Calculated properties

Within PET-OMat-S (machine-learned potential), TiAl (P-6m2) (+1% biaxial strain in the (0001) plane) (remark: without LO-TO splitting) is found to have a highest-frequency Γ mode without LO–TO splitting of 340 cm^-1.
When Ru (P63/mmc) at ambient pressure is measured, the volume is 13.57 Å³/atom (diffraction). Ru (Im-3m) (at 4 GPa) was studied in MACE-MPA-0 (machine-learned potential), where its atomic volume equals 14.2 Å^3/atom.
As measured, CuI (F-43m) has a band gap of 3.1 eV (zincblende). Within DFT-LDA, gamma-CuI (F-43m) is found to have a theoretical E_g (direct) of 1.020 eV.
Within DFT (PBEsol), NiPdGe2 (No. 31) is found to have an atomic volume of 14.6 Å^3/atom.
Within DFT (PBE), Ga2YN3 (No. 156) is found to have a calculated density of 5.385 g/cm3, a ⟨d_NN⟩ of 2.013 Å, an a of 3.382 Å, a unit cell dimension c of 8.418 Å and a mean distance d_avg of the 4 nearest atoms from the Y site of 2.203 Å.
Ta3NbN4 (C2/c) was studied in r2SCAN meta-GGA, where its theoretical band gap equals 0.00 eV.
Within DFT (PBEsol), CdIn2HfO6 (P-6m2) is found to have a density of electronic states g(E) within roughly 0.2 eV on either side of the Fermi level of 0.111 states/eV per atom.
A free-standing 2D crystal of La2GeBr2 (in-plane ε_xx = ε_yy = +2.4%) was studied in HSE06@PBE, where its theoretical band gap equals 0.96 eV.
Within PET-OMat-S (machine-learned potential), NiRuSi2 (No. 26) is found to have a shear modulus (VRH average) of 102.3 GPa, a polycrystalline Young's modulus (Hill) of 260.5 GPa, a Poisson's ratio (Hill) of 0.273, an isotropic aggregate V_P of 6.868 km/s, a transverse elastic wave velocity in the polycrystal of 3.839 km/s and a Θ_D (elastic) of 542.4 K.
When unstrained CdSe (zincblende, F-43m) is measured, the band gap is 1.7 eV (300 K). Within PBE0, sphalerite-type CdSe ([110] axis strained uniaxially by -1%) is found to have a theoretical E_g (direct) of 2.012 eV.
Within HSE06@PBE, BiSbSeTe2 (No. 6) (shear strain of +3% between the [010] and [100] directions) (remark: doubtful: the gap is so narrow that the bands may be crossed or inverted) is found to have a theoretical band gap of 0.09 eV.
GaRhLi2 (No. 216) was studied in rev-vdW-DF2, where its density of electronic states g(E) within roughly 0.2 eV on either side of the Fermi level equals 0.337 states/eV per atom and its average Fermi velocity equals 7.660 10⁵ m/s.